Calculations on CdBe$_{3}$S$_{2}$Te$_{2}$ (space group R3m, no. 160) (same cell size and shape as Be$_{3}$ZnS$_{2}$Te$_{2}$) with DFT (PBE) yield a Voigt–Reuss–Hill shear modulus of 33.07 GPa, an E$_{VRH}$ of 87.01 GPa, an elastic tensor component C$_{11}$ of 124.4 GPa, an elastic tensor component C$_{12}$ of 52.49 GPa and an elastic tensor component C$_{13}$ of 49.88 GPa.

In experiments on FeS2 (Pa-3), the shear modulus is 125.7 GPa (pyrite, single crystal, 298 K), the Young's modulus is 299.9 GPa (pyrite), the C11 is 361 GPa (pyrite, single crystal, 298 K), the C12 is 31 GPa (single crystal, ultrasonic) and the C44 is 109.4 GPa (single crystal, 300 K). With DFT (PBE), we obtain for pyrite FeS$_{2}$ (space group Pa-3, no. 205) a Voigt–Reuss–Hill shear modulus of 136.5 GPa, an E$_{VRH}$ of 317.6 GPa, an elastic tensor component C$_{11}$ of 399.6 GPa, an elastic tensor component C$_{12}$ of 35.82 GPa and an elastic tensor component C$_{44}$ of 112.5 GPa.

With PBEsol+D3(BJ), we obtain for Li$_{3}$SbS$_{4}$ (space group P-43m, no. 215) a Voigt–Reuss–Hill shear modulus of 6.29 GPa, an E$_{VRH}$ of 15.86 GPa, an elastic tensor component C$_{11}$ of 29.46 GPa, an elastic tensor component C$_{12}$ of 1.89 GPa and an elastic tensor component C$_{44}$ of 3.48 GPa.

Calculations on ordered Ga$_{0.5}$Al$_{0.5}$P$_{0.5}$Sb$_{0.5}$ (space group Pmm2, no. 25) with MACE-MPA-0 (machine-learned potential) yield a Voigt–Reuss–Hill shear modulus of 33.34 GPa and an E$_{VRH}$ of 85.56 GPa.

Calculations on Ga$_{2}$InBiO$_{6}$ (space group R-3, no. 148) (ordered R-3 structure with 100% unlike-atom pairs) with SevenNet-l3i5 (machine-learned potential) yield a Voigt–Reuss–Hill shear modulus of 52.45 GPa, an E$_{VRH}$ of 140.7 GPa, a highest Γ-point phonon frequency of the simulation cell of 578.6 cm-1, a relative energy vs. R3 ordering of 7.258 meV atom⁻¹, a Voigt-Reuss-Hill Poisson ratio ν$_{VRH}$ of 0.341 and a speed of sound (longitudinal, polycrystalline) of 5.383 km/s.

Calculations on AlInO$_{3}$ (space group R3c, no. 161) with SevenNet-0+D3(BJ) (machine-learned potential) yield a Voigt–Reuss–Hill shear modulus of 86.94 GPa, an E$_{VRH}$ of 222.8 GPa, an elastic tensor component C$_{11}$ of 343.4 GPa, an elastic tensor component C$_{12}$ of 149.3 GPa, an elastic tensor component C$_{13}$ of 94.27 GPa and an elastic tensor component C$_{33}$ of 222.2 GPa.

Calculations on TaVN2 (space group Pmm2) with PET-MAD-S 1.6 (machine-learned potential) yield a Voigt–Reuss–Hill shear modulus of 241.3 GPa, an E$_{VRH}$ of 568.3 GPa, a Voigt-Reuss-Hill Poisson ratio ν$_{VRH}$ of 0.177, a speed of sound (longitudinal, polycrystalline) of 7.475 km/s, a v$_{t}$ (polycrystal) of 4.681 km/s and an elastic-constant Debye temperature T$_{D}$ of 717.3 K.

In experiments on Ge (Fd-3m), the Young's modulus is 131.7 GPa (298 K). In experiments on Ge (cubic, Fd-3m), the shear modulus is 53.82 GPa (298 K). With DFT (PBE), we obtain for 4H-Ge (initial structure: P63/mmc) a Voigt–Reuss–Hill shear modulus of 42.24 GPa, an E$_{VRH}$ of 102.7 GPa, an elastic tensor component C$_{11}$ of 119.1 GPa, an elastic tensor component C$_{12}$ of 28.98 GPa, an elastic tensor component C$_{13}$ of 28.43 GPa and an elastic tensor component C$_{33}$ of 133.2 GPa.

In experiments on InP (F-43m), the shear modulus is 33 GPa, the Young's modulus is 93.8 GPa (zincblende, isotropic polycrystal average), the C11 is 102.2 GPa (single crystal, 298 K), the C12 is 58 GPa (cubic, single crystal, 298 K), the C44 is 45.6 GPa (zincblende, 300 K) and the Poisson's ratio is 0.36. Calculations on zinc-blende InP with PET-OMat-S+D3(BJ) (machine-learned potential) yield a Voigt–Reuss–Hill shear modulus of 30.04 GPa, an E$_{VRH}$ of 77.91 GPa, an elastic tensor component C$_{11}$ of 88.98 GPa, an elastic tensor component C$_{12}$ of 51.31 GPa, an elastic tensor component C$_{44}$ of 41.08 GPa and a Voigt-Reuss-Hill Poisson ratio ν$_{VRH}$ of 0.297.

With PET-OMat-S (machine-learned potential), we obtain for Cd$_{2}$SbBr (space group P3m1, no. 156) a Voigt–Reuss–Hill shear modulus of 3.89 GPa, an E$_{VRH}$ of 10.95 GPa, an elastic tensor component C$_{11}$ of 36.98 GPa, an elastic tensor component C$_{12}$ of 32.39 GPa, an elastic tensor component C$_{13}$ of 7.93 GPa and an elastic tensor component C$_{33}$ of 22.62 GPa.

Calculations on MnGeS$_{2}$ (space group C2/m, no. 12) with PET-OMat-S (machine-learned potential) yield a Voigt–Reuss–Hill shear modulus of 35.99 GPa, an E$_{VRH}$ of 90.53 GPa, a highest Γ-point phonon frequency of the simulation cell of 274.4 cm-1, a Voigt-Reuss-Hill Poisson ratio ν$_{VRH}$ of 0.258, a speed of sound (longitudinal, polycrystalline) of 5.081 km/s and a v$_{t}$ (polycrystal) of 2.902 km/s.

In the lab, CdTe (F-43m) shows a shear modulus of 14 GPa (polycrystal, 298 K), a Young's modulus of 37 GPa (zincblende), a C11 of 53.6 GPa (300 K), a C12 of 36.5 GPa (single crystal, 293 K, ultrasonic) and a C44 of 19.6 GPa (zinc blende). With DFT (PBE), we obtain for cubic CdTe a Voigt–Reuss–Hill shear modulus of 13.36 GPa, an E$_{VRH}$ of 35.58 GPa, an elastic tensor component C$_{11}$ of 46.15 GPa, an elastic tensor component C$_{12}$ of 29.90 GPa and an elastic tensor component C$_{44}$ of 18.63 GPa.

Calculations on ordered In$_{0.5}$Al$_{0.5}$Sb (space group P-4m2, no. 115) with DFT (LDA) yield a Voigt–Reuss–Hill shear modulus of 26.67 GPa, an E$_{VRH}$ of 68.43 GPa, a ΔE relative to P3m1 of -9.81 meV atom⁻¹, a Voigt-Reuss-Hill Poisson ratio ν$_{VRH}$ of 0.283 and a H$_{V}$ (empirical estimate) of 4.027 GPa.

With RPBE, we obtain for SnNaN (space group P6$_{3}$mc, no. 186) a Voigt–Reuss–Hill shear modulus of 27.26 GPa, an E$_{VRH}$ of 68.17 GPa, an elastic tensor component C$_{11}$ of 125.6 GPa, an elastic tensor component C$_{12}$ of 27.42 GPa and an elastic tensor component C$_{13}$ of 10.66 GPa.

Calculations on antifluorite SnCa$_{2}$ with DFT (LDA) yield a Voigt–Reuss–Hill shear modulus of 22.57 GPa, an E$_{VRH}$ of 55.77 GPa, an elastic tensor component C$_{11}$ of 71.35 GPa, an elastic tensor component C$_{12}$ of 17.05 GPa and an elastic tensor component C$_{44}$ of 19.94 GPa.

With MACE-MPA-0 (machine-learned potential), we obtain for Hf2SiO (space group R-3m) (remark: doubtful: it relaxed to a cell whose proportions differ from the given one's by over 8%) a Voigt–Reuss–Hill shear modulus of 32.72 GPa, an E$_{VRH}$ of 90.86 GPa, an elastic tensor component C$_{11}$ of 159.2 GPa, an elastic tensor component C$_{12}$ of 124.7 GPa, an elastic tensor component C$_{13}$ of 119.3 GPa and an elastic tensor component C$_{33}$ of 177.7 GPa.

Calculations on Ga$_{3}$Lu (space group Pm-3m, no. 221) with PET-OMAD-S (machine-learned potential) yield a Voigt–Reuss–Hill shear modulus of 33.57 GPa, an E$_{VRH}$ of 87.01 GPa, an elastic tensor component C$_{11}$ of 110.7 GPa, an elastic tensor component C$_{12}$ of 51.30 GPa, an elastic tensor component C$_{44}$ of 36.42 GPa and a Voigt-Reuss-Hill Poisson ratio ν$_{VRH}$ of 0.296.

Calculations on InScO$_{3}$ (space group Cm, no. 8) with MACE-MPA-0 (machine-learned potential) yield a Voigt–Reuss–Hill shear modulus of 41.63 GPa and an E$_{VRH}$ of 113.6 GPa.

With MACE-MPA-0 (machine-learned potential), we obtain for SnHfSi$_{2}$O$_{8}$ (space group I-4m2, no. 119) a Voigt–Reuss–Hill shear modulus of 90.92 GPa, an E$_{VRH}$ of 237.7 GPa, an elastic tensor component C$_{11}$ of 361.5 GPa, an elastic tensor component C$_{12}$ of 69.28 GPa, an elastic tensor component C$_{13}$ of 143.4 GPa and an elastic tensor component C$_{33}$ of 444.6 GPa.

Calculations on TiNbSr$_{2}$O$_{6}$ (space group P4/mmm, no. 123) with MACE-MPA-0 (machine-learned potential) yield a Voigt–Reuss–Hill shear modulus of 90.19 GPa, an E$_{VRH}$ of 230.5 GPa, an elastic tensor component C$_{11}$ of 331.1 GPa, an elastic tensor component C$_{12}$ of 92.76 GPa, an elastic tensor component C$_{13}$ of 97.53 GPa and an elastic tensor component C$_{33}$ of 318.8 GPa.

As measured, MgO (Fm-3m) has a shear modulus of 128 GPa (cubic, polycrystal, 293 K), a Young's modulus of 320 GPa (cubic), a C11 of 297.08 GPa (single crystal, 298 K), a C12 of 95.4 GPa (single crystal, 298 K, adiabatic) and a C44 of 155.8 GPa (single crystal, 300 K). With DFT (PBEsol), we obtain for MgO (space group Fm-3m, no. 225) a Voigt–Reuss–Hill shear modulus of 125.4 GPa, an E$_{VRH}$ of 297.4 GPa, an elastic tensor component C$_{11}$ of 293.4 GPa, an elastic tensor component C$_{12}$ of 90.38 GPa and an elastic tensor component C$_{44}$ of 144.4 GPa.

With PET-OMAD-S (machine-learned potential), we obtain for Ga$_{2}$In$_{4}$N$_{3}$As$_{3}$ (space group Cm, no. 8) a Voigt–Reuss–Hill shear modulus of 30.08 GPa, an E$_{VRH}$ of 80.64 GPa, a Voigt-Reuss-Hill Poisson ratio ν$_{VRH}$ of 0.340, a speed of sound (longitudinal, polycrystalline) of 4.494 km/s, a v$_{t}$ (polycrystal) of 2.211 km/s and an elastic-constant Debye temperature T$_{D}$ of 274.8 K.

Calculations on WTiC (space group P3m1, no. 156) with PET-OMat-S (machine-learned potential) yield a Voigt–Reuss–Hill shear modulus of 105.3 GPa, an E$_{VRH}$ of 273.1 GPa, an elastic tensor component C$_{11}$ of 419.1 GPa, an elastic tensor component C$_{12}$ of 122.9 GPa, an elastic tensor component C$_{13}$ of 135.5 GPa and an elastic tensor component C$_{33}$ of 390.6 GPa.

With SevenNet-l3i5 (machine-learned potential), we obtain for TlAlCdTe$_{4}$ (space group I-4, no. 82) a Voigt–Reuss–Hill shear modulus of 11.38 GPa, an E$_{VRH}$ of 29.26 GPa, an elastic tensor component C$_{11}$ of 31.69 GPa, an elastic tensor component C$_{12}$ of 19.38 GPa, an elastic tensor component C$_{13}$ of 17.45 GPa and an elastic tensor component C$_{33}$ of 32.91 GPa.

With DFT (PBE), we obtain for Sn$_{2}$BiKO$_{6}$ (space group Fm-3m, no. 225) a Voigt–Reuss–Hill shear modulus of 79.96 GPa, an E$_{VRH}$ of 202.8 GPa, an elastic tensor component C$_{11}$ of 269.1 GPa, an elastic tensor component C$_{12}$ of 83.83 GPa and an elastic tensor component C$_{44}$ of 72.46 GPa.

Calculations on rock-salt CaTe (space group Fm-3m, no. 225) with PET-OMat-S (machine-learned potential) yield a Voigt–Reuss–Hill shear modulus of 23.53 GPa, an E$_{VRH}$ of 58.67 GPa, an elastic tensor component C$_{11}$ of 83.52 GPa, an elastic tensor component C$_{12}$ of 16.15 GPa, an elastic tensor component C$_{44}$ of 18.45 GPa and a Voigt-Reuss-Hill Poisson ratio ν$_{VRH}$ of 0.247.

Calculations on TiSiO$_{4}$ (space group Pnc2, no. 30) with SevenNet-l3i5 (machine-learned potential) yield a Voigt–Reuss–Hill shear modulus of 98.91 GPa and an E$_{VRH}$ of 259.7 GPa.

With DFT (PBE), we obtain for NaSbF4 (space group R-3m) a Voigt–Reuss–Hill shear modulus of 21.75 GPa, an E$_{VRH}$ of 56.82 GPa, an elastic tensor component C$_{11}$ of 99.21 GPa, an elastic tensor component C$_{12}$ of 49.93 GPa and an elastic tensor component C$_{13}$ of 27.06 GPa.

Calculations on zinc-blende Si$_{0.5}$Ge$_{0.5}$ (space group F-43m, no. 216) with Tersoff (force field) yield a Voigt–Reuss–Hill shear modulus of 56.96 GPa, an E$_{VRH}$ of 140.1 GPa and a ΔE relative to Pmm2 of 1.53 meV atom⁻¹.

With MACE-MPA-0 (machine-learned potential), we obtain for Ge$_{3}$Sb$_{4}$ (space group P31c, no. 159) a Voigt–Reuss–Hill shear modulus of 6.55 GPa, an E$_{VRH}$ of 18.27 GPa, an elastic tensor component C$_{11}$ of 37.27 GPa, an elastic tensor component C$_{12}$ of 27.87 GPa, an elastic tensor component C$_{13}$ of 20.17 GPa and an elastic tensor component C$_{33}$ of 48.57 GPa.

With MACE-MPA-0+D3(BJ) (machine-learned potential), we obtain for HfSn$_{2}$SiO$_{8}$ (space group C2, no. 5) a Voigt–Reuss–Hill shear modulus of 12.08 GPa, an E$_{VRH}$ of 27.90 GPa, a Voigt-Reuss-Hill Poisson ratio ν$_{VRH}$ of 0.155, a speed of sound (longitudinal, polycrystalline) of 2.684 km/s, a v$_{t}$ (polycrystal) of 1.716 km/s and an elastic-constant Debye temperature T$_{D}$ of 209.3 K.

With DFT (PBE), we obtain for rock-salt GeSe (space group Fm-3m) a Voigt–Reuss–Hill shear modulus of 44.37 GPa, an E$_{VRH}$ of 106.3 GPa, an elastic tensor component C$_{11}$ of 160.6 GPa, an elastic tensor component C$_{12}$ of 7.77 GPa, an elastic tensor component C$_{44}$ of 30.34 GPa and a Voigt-Reuss-Hill Poisson ratio ν$_{VRH}$ of 0.198.